Calculated properties

1. ZrAl2 (space group Fd-3m): PBE formation enthalpy -0.54 eV/atom [lab value: ZrAl2 (P63/mmc): formation enthalpy = -147 kJ/mol (298.15 K, value recommended from a review of earlier thermodynamic measurements)]
2. WTiRu2O8 (space group P2/m, monoclinic), +0.75% uniaxial strain parallel to [001]: r2SCAN average DOS within approximately ±0.4 eV of the Fermi level 0.514 states/eV per atom, strain energy per atom 0.148 meV atom⁻¹, σ (uniaxial, tension positive) 0.933 GPa
3. ordered PbTe0.5S2.5 (space group C2/c, monoclinic): PBEsol crystal density 5.889 g/cm3, mean NN distance 2.513 Å, lattice parameter a 14.51 Å, lattice constant b 7.025 Å, c-axis length 9.731 Å, conventional unit cell angle β 127.0 °
4. Cd3PSb (space group Cmme): PBE mean atomic volume 27.6 A^3/atom
5. PbSnO2, free-standing 2D crystal, uniaxially strained by +1.5% along a shortest lattice vector: r2SCAN (remark: doubtful) ionisation energy 6.04 eV
6. SnGeO2 (space group P4/nmm), +1.5% biaxial strain in the (001) plane: rev-vdW-DF2 (remark: without LO-TO splitting) top zone-centre optical mode 508 cm⁻¹
7. GaAl5N6 (space group R3, rhombohedral): PBEsol static εr 8.9
8. ordered AlP0.25As0.75 (space group Pmm2, orthorhombic): PBEsol formation enthalpy -0.47 eV/atom
9. Ta3Nb2C5 (space group R-3m), +2% uniaxial strain along [11-20], other dimensions held: PBEsol average DOS within approximately ±0.2 eV of the Fermi level 0.339 states/eV per atom, strain energy per atom 8.237 meV atom⁻¹, σ (uniaxial, tension positive) 11.71 GPa
10. ordered CdS0.5Se0.5 (space group C2/m, monoclinic): PET-OMat-S (machine-learned potential) mean atomic volume 22.4 A^3/atom
11. ordered Cd0.5Zn0.5Se0.5Te0.5 (space group P3m1, trigonal), +0.5% (0001) biaxial strain: PET-OMat-S (machine-learned potential) strain energy per atom 0.337 meV atom⁻¹, average in-plane normal stress (+ tensile, − compressive) 0.361 GPa
12. barium metatitanate (BaTiO3) (space group Pm-3m, cubic), fixed BaTaO3 cell: PET-OMat-S (machine-learned potential) isotropic aggregate VP 6.442 km/s, transverse wave speed cT in a polycrystalline solid 3.900 km/s, θD from the mean sound velocity 531.8 K [lab value: unstrained BaTiO3 (P4mm): longitudinal speed of sound = 5.64 km/s, transverse speed of sound = 3160 m/s (298 K, poled ceramic, constant D)]
13. ordered In0.5Ga0.5 (space group Aem2, orthorhombic), +2.4% uniaxial strain parallel to [001]: PBEsol+D3(BJ) average DOS within approximately ±0.2 eV of the Fermi level 0.224 states/eV per atom
14. Al2B4N5Sb (space group Amm2, orthorhombic): PET-MAD-S 1.6+D3(BJ) (machine-learned potential) min. optical phonon freq. at Γ (imag. as negative) -217.5 cm⁻¹
15. NaInGeF6 (space group F-43m): r2SCAN directional harmonic mean hole mass ⟨1/mh*⟩⁻¹ 1.562 mₑ
16. Ga2PAs (space group P3m1), at 3 GPa: r2SCAN theoretical E_gap 1.41 eV [lab value: Ga2PAs (alloy, F-43m) at ambient pressure: band gap = 2.0 eV (300 K)]
17. InAlSb2 (space group R3m), +1.5% biaxial strain in the (0001) plane: PBEsol electron band mass 0.03 mₑ
18. LaYIn2O6 (space group P3m1), at 3 GPa: mBJ directional harmonic mean hole mass ⟨1/mh*⟩⁻¹ 4.629 mₑ
19. Li16Nb2N8O (space group R-3, rhombohedral): HSE06@PBE theoretical E_gap 4.55 eV
20. B2 ScRu (space group Pm-3m), at 12 GPa: PBEsol lattice parameter a 3.099 Å, crystal density 8.145 g/cm3, mean NN distance 2.684 Å, minimum first-shell coordination distance d_min of Ru 2.684 Å, largest Ru–ligand distance in the first coordination shell 2.684 Å, relative volume change -6.451 % [lab value: ScRu (B2, Pm-3m) at ambient pressure: density = 7.4 g/cm³; ScRu (Pm-3m) at ambient pressure: a = 3.203 Å (diffraction)]
21. RuPd2Co3Si3 (space group Amm2, orthorhombic): LDA (VWN) average DOS within approximately ±0.2 eV of the Fermi level 1.004 states/eV per atom, maximum site-projected spin moment 0.002 μ_B
22. Co2Ag2AlAs (space group P3m1, trigonal): optB86b-vdW formation enthalpy 0.06 eV/atom
23. diniobium pentoxide (Nb2O5) (space group Pbam, orthorhombic): PBEsol ΔE relative to I4/mmm -65.34 meV atom⁻¹
24. SrAlSn (space group P-6m2, hexagonal): AM05 theoretical E_gap 0.00 eV